Calculated properties

Ge2SnF8 [#12]; r2SCAN+rVV10+SOC; reciprocal of the direction-averaged inverse hole effective mass 1.937 m0
CuZrBr6 [#5], neutral zirconium vacancy defect (v(Zr)), 32-atom cell; rVV10; net μ_spin per cell 1.999 μ_B; largest local spin magnetic moment μ_spin 0.374 μ_B
AgNCO [#11], mercury substituting for silver (Hg(Ag)), 1 in 8; r2SCAN+rVV10; net μ_spin per cell 1 μ_B; largest local spin magnetic moment μ_spin 0.278 μ_B
ScZnSn [Pnma], (001) surface, 12.3 Å film; HSE06; work function 4.29 eV
YRuGa [#187], neutral yttrium vacancy defect (v(Y)), 36-atom cell, from the pure elements; SOGGA (remark: doubtful: it includes the strain energy of another functional's geometry); energy of formation 4.24 eV
ordered Mg2.5Zn0.5Ag2 [#123], (101) slab, 9.8 Å film; MGGAC; N(E) within ~0.2 eV of E_F 0.381 states/eV per atom
TaMoN [#160]; HSE06 (remark: doubtful: it includes the strain energy of another functional's geometry); E_form -0.50 eV/atom
In3GaAl2N6 [#5], magnesium substituting for aluminum (Mg(Al)), 1 in 8; r²SCAN; substitutional energy 3.09 eV
β′-MoO3 [#14], selenium substituting for molybdenum (Se(Mo)) (site 2 of 2), 1 in 8; LDA (remark: doubtful: it includes the strain energy of another functional's geometry); substitutional energy 9.54 eV
FeRh2Al8, thin film exposing the (001) face, about 11 Å thick (on the ordered crystal's own axes), with Ga for the outermost Al; r²SCAN (remark: doubtful); spin polarization ratio near the Fermi energy 5.53 %
HfNbNiSi2 [C2/m], (010) surface, 7.6 Å film; HSE06; N(E) within ~0.2 eV of E_F 0.462 states/eV per atom
Mg2Ge [#189], (10-10) slab, 6.2 Å film; r2SCAN+SOC; surface energy per unit area 0.94 J/m^2
Cs4PtO4, thin film exposing the (010) face, about 13 Å thick (on the ordered crystal's own axes), with Se for the outermost O; GGA-PBEsol; E_vac − E_CBM 3.76 eV
CsRbPdSe2 [#44]; GGA-PBEsol; softest optical mode frequency at q = 0 (negative if unstable) 46.57 1/cm
W2IrRh [#139], (100) slab, 7.7 Å film; HSEsol; theoretical bandgap energy 0.00 eV
corundum-type In2O3, arsenic substituting for indium (As(In)), 1 in 12; r²SCAN; substitutional energy 3.05 eV
Zr2TiO4 [#69]; r2SCAN+rVV10; reflectance (589 nm) 61.17 %; refractive index at 589 nm 2.432; refractive index at 193 nm 2.121; optical constant k at λ = 193 nm 0.407
ordered RuGe0.125Si0.875 [#123]; MGGAC; N(E) within ~0.4 eV of E_F 0.155 states/eV per atom
Hf2TaS4Te2 [#156], selenium substituting for tellurium (Se(Te)) (next to 3 Ta), 1 in 8; r2SCAN+D3(BJ); unit-cell parameter a 3.633 Å; c lattice constant 18.66 Å; doped-site bond distance d_avg, averaged over the 3 nearest neighbours 2.608 Å; relative variation of the volume per atom -0.690 %
wurtzite-stannite Cu2CdSiS4, sodium substituting for cadmium (Na(Cd)), 1 in 4; r²SCAN; unit-cell parameter a 7.679 Å; length of lattice vector b 6.417 Å; c lattice constant 6.245 Å; doped-site bond distance d_avg, averaged over the 4 nearest neighbours 2.651 Å; relative variation of the volume per atom 0.636 %
Mg15Co [#187], lithium substituting for magnesium (Li(Mg)) (site 5 of 5), 1 in 45; r²SCAN (remark: doubtful: the cells may be in different spin or electronic states, so their differences needn't come from the stated change); substitutional energy -0.53 eV
La2Rh2Zn [C2/c]; rVV10 (remark: doubtful: it includes the strain energy of another functional's geometry); E_form -0.67 eV/atom
rocksalt UAs, (001) slab, 14.2 Å film; rVV10 (remark: doubtful: it includes the strain energy of another functional's geometry); surface energy per unit area 1.05 J/m^2
Mn4Pd5Ag [#123], iron substituting for manganese (Fe(Mn)) (next to 1 Ag, 5 Mn and 8 Pd), 25% Fe; rev-vdW-DF2+SOC (remark: not the ground state); N(E) within ~0.4 eV of E_F 0.649 states/eV per atom; net μ_spin per cell 16.71 μ_B; largest local spin magnetic moment μ_spin 3.871 μ_B; max. abs. orbital moment on a single atom 0.078 μ_B
Sr2CaBN3 [P4/mmm], (110) surface, 13.0 Å film; r²SCAN; E_vac − E_CBM 1.35 eV
SrCu2Se2 [#164], (11-20) slab, 6.2 Å film; WC; ionisation energy 3.71 eV
high-pressure δ-V2O5, arsenic substituting for vanadium (As(V)), 1 in 8; HSE06; theoretical largest energy gap near the Fermi level 3.104 eV; theoretical energy gap between occupied and unoccupied states 3.104 eV [measured: undoped V2O5 (orthorhombic Pmmn): optical gap = 2.08 eV (powder, 300 K, UV-vis diffuse reflectance)]
La2NSeF [#12], (110) slab, 11.4 Å film; HSE06; theoretical bandgap energy 2.96 eV
IrCo4Cu3Al8 [Pmm2]; GGA-PBEsol; unit-cell parameter a 2.887 Å; length of lattice vector b 5.769 Å; c lattice constant 11.65 Å
Ge2BiSb3Te8 [#8], lead substituting for antimony (Pb(Sb)) (site 2 of 3), 1 in 9; HSE06 (remark: doubtful: it includes the strain energy of another functional's geometry); substitutional energy -0.45 eV
TiRhGe [P63/mmc], (10-10) surface, 11.2 Å film; r2SCAN+D3(BJ); N(E) within ~0.2 eV of E_F 0.685 states/eV per atom
CsRbNbI6 [#216]; vdW-DF3-opt1 (remark: doubtful: the cell and its end members may not have kept one structure); formation energy referenced to the Fm-3m phases of Cs2NbI6 and Rb2NbI6 0.508 meV per atom